Computed values

LaB4 (P4/mbm) by MS2 -> formation enthalpy -0.58 eV per atom
BaLiB9O15 (R-3c, rhombohedral) by DFT (LDA) -> cell volume per atom 11.0 Å^3/atom; vs measured: volume 11.37 Å³/atom (293 K, diffraction)
9R-barium ruthenate (R-3m, rhombohedral) by vdW-DF-cx -> μ_spin(Ru) 0.00 μB
epsilon-iron monosilicide by AM05 -> elastic modulus C33 436 GPa, elastic modulus C44 168 GPa, elastic modulus C66 168 GPa; vs measured: C44 125.2 GPa (single crystal, 300 K)
Pb3BiV3O12 (Cc) by revPBE -> cell volume per atom 18.4 Å^3/atom
MgEu9B20O41S2 (P63/m, hexagonal) by RPBE (remark: it relaxed far from the starting structure) -> cell volume per atom 10.8 Å^3/atom
geikielite (magnesium titanate) by r²SCANh -> static relative permittivity 17.4; vs measured: static permittivity 16
Heusler Co2FeGe (Fm-3m) by BEEF-vdW -> cell volume per atom 12.0 Å^3/atom